Formula; Space group; Theory; Result; measured
BS; P63/mmc; r2SCAN+rVV10; formation energy 0.87 eV per atom; -
Ca2TaTiO6; R3; PBEsol; density of states within about 0.2 eV of the Fermi level 0.253 states/eV per atom; -
Sn3FeNi12; P4/mmm, #123; MACE-MPA-0 (machine-learned potential); "shear modulus (Hill average) 82.70 GPa; Young's modulus (Hill average) 214.7 GPa; elastic constant C11 257.5 GPa; elastic constant C12 134.6 GPa; elastic constant C13 142.9 GPa; elastic constant C33 240.6 GPa"; -
CaTiN2; I41/amd; PBEsol; volume 11.5 Å³ per atom; CaTiN2 (Pmmn): volume = 13.41 Å³/atom (293 K, diffraction)